Computed values

With DFT-r2SCAN, we obtain for ZnCu6Ge(0001) (P-6m2) a surface formation energy of 1.20 J/m^2.
Calculations on WCa35N12Te18 (P1) with r2SCANh yield an average volume per atom of 24.9 Å3/atom.
With r2SCAN+U, we obtain for Mo2V4O13 (C2/m) a largest atomic magnetic moment of 0.95 μ_B, a μ_0M_s of 0.30 T, a magnitude of the spin polarisation of the Fermi-level density of states of 100 % and an E(lowest non-FM order) − E(FM) of 10 meV per magnetic atom.
Calculations on Ga2Rh5As (Pbam) with DFT-r2SCAN yield a ΔHf of -0.55 eV per atom.
Calculations on Sc8Si7O28As (Cm) with r2SCAN0 yield a density of 3.53 g/cm³ and an energy above the lowest-energy combination of other phases of 57 meV per atom.
Calculations on the (10-10) surface of Y2Ge (P-62m) with the study of a molecule's splitting in DFT (r2SCAN, on a path from the gas that only a learned potential relaxed) (remark: on (10−10)) yield a r2SCAN activation energy for H2 dissociation from the gas phase of 0 eV.
Calculations on Nb2CAs MAX phase(10-10) (slab: large) with the study of adsorption in BEEF-vdW (on RPBE's structures) yield a BEEF-vdW error estimate for E_ads(H) of 0.15 eV.
With DFT-r2SCAN, we obtain for CuNdSrS3 (Pnma) (remark: no self-trapped carrier was found) an energy gain upon hole self-trapping of 0.00 eV.
Calculations on a neutral O vacancy in 6H-BaRuO3 (P63/mmc) (O-rich) with DFT-r2SCAN yield a formation energy of 3.42 eV.
In experiments on Bi2Se3 (Pnma), the volume is 28.11 Å³/atom (diffraction). Calculations on orthorhombic Bi2Se3 with r2SCAN+rVV10 yield an average volume per atom of 28.4 Å3/atom.
Calculations on Mo6Fe6LaSr11O36 (P1) with r2SCAN+U yield a calculated Eg^SOC of 0.31 eV.
Calculations on Ga2Ca2GeO7 (P2_1) with a hybrid's calculation of manganese's light (HSE06 ΔSCF on r2SCAN+U's structure, scaled to measurement) yield an emission energy Eem of Mn²⁺ of 1.854 eV.